| Crystal | Symmetry | System | Theory | Remark | Result | measured |
|---|---|---|---|---|---|---|
| Cd$_6$S$_2$Se$_3$Te | P3m1, trigonal | - | PET-MAD-S 1.6 (machine-learned potential) | - | elastic constant C44 13.08 GPa; Poisson's ratio (Hill average) 0.358; longitudinal speed of sound in a polycrystal 3.619 km/s; transverse speed of sound in a polycrystal 1.703 km/s; elastic Debye temperature 186.7 K | - |
| Fe$_2$BiTiO$_6$ | R3, rhombohedral | - | CHGNet 0.3.0 (machine-learned potential) | - | elastic constant C44 29.47 GPa; Poisson's ratio (Hill average) 0.360; longitudinal speed of sound in a polycrystal 4.963 km/s; transverse speed of sound in a polycrystal 2.324 km/s; elastic Debye temperature 338.9 K | - |
| Mg$_2$PCl | R3m, rhombohedral | - | PET-OMat-S+D3(BJ) (machine-learned potential) | - | elastic constant C44 11.61 GPa; Poisson's ratio (Hill average) 0.340 | - |
| delta-tantalum mononitride | Fm$\bar{3}$m, cubic | - | DFT (LDA) | - | elastic constant C44 69.82 GPa; Poisson's ratio (Hill average) 0.335; longitudinal speed of sound in a polycrystal 5.977 km/s; transverse speed of sound in a polycrystal 2.980 km/s; elastic Debye temperature 458.4 K | - |
| In | P6/mmm | - | DFT (r2SCAN) | - | elastic constant C44 -9.45 GPa | - |
| ZrN (zirconium mononitride) | Fm$\bar{3}$m, cubic | at 9 GPa | DFT-PBE | - | elastic constant C44 125.2 GPa; Poisson's ratio (Hill average) 0.259; longitudinal speed of sound in a polycrystal 8.277 km/s; transverse speed of sound in a polycrystal 4.719 km/s; elastic Debye temperature 687.1 K | ZrN (B1, Fm-3m) at ambient pressure: Debye temperature = 515 K (calorimetric, computed per mole of metal atoms, not per mole of all atoms, low-temperature specific heat); ZrN (Fm-3m) at ambient pressure: C44 = 138 GPa (295 K, neutron scattering), Poisson's ratio = 0.22 (sound velocity) |
| SrBaF$_4$ | P4/mmm, tetragonal | - | PET-MAD-S 1.6 (machine-learned potential) | - | elastic constant C44 32.22 GPa; Poisson's ratio (Hill average) 0.289; longitudinal speed of sound in a polycrystal 4.843 km/s; transverse speed of sound in a polycrystal 2.638 km/s; elastic Debye temperature 334.6 K | - |
| Co2Cu3 | R-3m | - | MACE-MPA-0 (machine-learned potential) | - | elastic constant C44 57.18 GPa; Poisson's ratio (Hill average) 0.306; longitudinal speed of sound in a polycrystal 5.304 km/s; transverse speed of sound in a polycrystal 2.804 km/s; elastic Debye temperature 413.4 K | - |
| ScGe$_2$NbO$_8$ | I$\bar{4}$, tetragonal | - | MACE-MPA-0 (machine-learned potential) | - | elastic constant C44 49.95 GPa; Poisson's ratio (Hill average) 0.336; longitudinal speed of sound in a polycrystal 7.287 km/s; transverse speed of sound in a polycrystal 3.625 km/s; elastic Debye temperature 554.8 K | - |
| NiRu$_3$ | P$\bar{6}$m2, hexagonal | - | PET-OMat-S (machine-learned potential) | - | elastic constant C44 113.8 GPa; Poisson's ratio (Hill average) 0.277; longitudinal speed of sound in a polycrystal 6.252 km/s; transverse speed of sound in a polycrystal 3.470 km/s; elastic Debye temperature 487.2 K | - |
| Ga2PSb | P3m1 | on the lattice of In2PSb | PET-OMAD-S (machine-learned potential) | - | elastic constant C44 23.64 GPa; Poisson's ratio (Hill average) 0.055; longitudinal speed of sound in a polycrystal 3.570 km/s; transverse speed of sound in a polycrystal 2.450 km/s; elastic Debye temperature 256.3 K | - |
| SnSiC$_2$ | P6$_3$mc, hexagonal | - | PET-OMat-S+D3(BJ) (machine-learned potential) | - | elastic constant C44 104.9 GPa | - |
| rock-salt HfN | Fm-3m | - | DFT (LDA) | - | elastic constant C44 126.0 GPa; Poisson's ratio (Hill average) 0.260; longitudinal speed of sound in a polycrystal 6.111 km/s; transverse speed of sound in a polycrystal 3.482 km/s; elastic Debye temperature 515.4 K | C44 = 150 GPa (rock salt), Poisson's ratio = 0.25 (cubic), Debye temperature = 291 K (NaCl type, 298 K, diffraction, X-ray Debye-Waller factors) |
| InP (indium(III) phosphide) | R$\bar{3}$m, rhombohedral | - | SevenNet-l3i5 (machine-learned potential) | - | elastic constant C44 12.49 GPa | - |
| B4N3P | P-6m2 | - | MACE-MPA-0+D3(BJ) (machine-learned potential) | - | elastic constant C44 5.92 GPa | - |
| Pd (palladium) | Fm$\bar{3}$m, cubic | - | DFT-PBEsol | - | elastic constant C44 91.61 GPa | C44 = 72 GPa (cubic, single crystal, 298 K, adiabatic) |
| HgZn$_2$STe$_2$ | P3m1, trigonal | - | PET-MAD-S 1.6 (machine-learned potential) | - | elastic constant C44 19.14 GPa; Poisson's ratio (Hill average) 0.316; longitudinal speed of sound in a polycrystal 3.502 km/s; transverse speed of sound in a polycrystal 1.818 km/s; elastic Debye temperature 200.2 K | - |
| Hg$_2$Cd$_4$STe$_5$ | P3m1, trigonal | - | DFT-PBE | doubtful | elastic constant C44 11.28 GPa; Poisson's ratio (Hill average) 0.358; longitudinal speed of sound in a polycrystal 2.906 km/s; transverse speed of sound in a polycrystal 1.367 km/s; elastic Debye temperature 140.4 K | - |
| Al$_2$Sc$_3$N$_5$ | I4/mmm, tetragonal | - | MACE-MPA-0 (machine-learned potential) | - | elastic constant C44 156.7 GPa | - |
| In$_6$P$_2$NAs$_3$ | P31m, trigonal | - | GFN1-xTB (tight binding) | - | elastic constant C44 12.55 GPa; Poisson's ratio (Hill average) 0.361; Vickers hardness (empirical estimate) 2.709 GPa; longitudinal speed of sound in a polycrystal 3.900 km/s; transverse speed of sound in a polycrystal 1.817 km/s; elastic Debye temperature 207.8 K | - |
| Li2MnV3O8 | R3m | - | SevenNet-0 (machine-learned potential) | - | elastic constant C44 19.03 GPa; Poisson's ratio (Hill average) 0.392; longitudinal speed of sound in a polycrystal 6.022 km/s; transverse speed of sound in a polycrystal 2.542 km/s; elastic Debye temperature 386.3 K | - |
| hexagonal-diamond germanium | P6$_3$/mmc, hexagonal | - | Tersoff (force field) | - | elastic constant C44 53.63 GPa; Poisson's ratio (Hill average) 0.195; Vickers hardness (empirical estimate) 8.770 GPa; longitudinal speed of sound in a polycrystal 5.362 km/s; transverse speed of sound in a polycrystal 3.301 km/s; elastic Debye temperature 383.4 K | Ge (Fd-3m): Poisson's ratio = 0.207 (isotropic average of measured elastic constants), longitudinal speed of sound = 5.41 km/s, transverse speed of sound = 3.18 km/s (298 K, quasi-isotropic); Ge (diamond, Fd-3m): Knoop hardness = 800 kgf/mm² (298 K), Debye temperature = 374 K (300 K) |
| AlIn$_3$N$_4$ | R$\bar{3}$m, rhombohedral | - | MACE-MPA-0 (machine-learned potential) | - | elastic constant C44 99.61 GPa; Poisson's ratio (Hill average) 0.279; longitudinal speed of sound in a polycrystal 6.552 km/s; transverse speed of sound in a polycrystal 3.630 km/s; elastic Debye temperature 528.2 K | - |
| SnTiS$_2$Se$_2$ | P3m1, trigonal | - | PET-OMat-S+D3(BJ) (machine-learned potential) | - | elastic constant C44 5.28 GPa | - |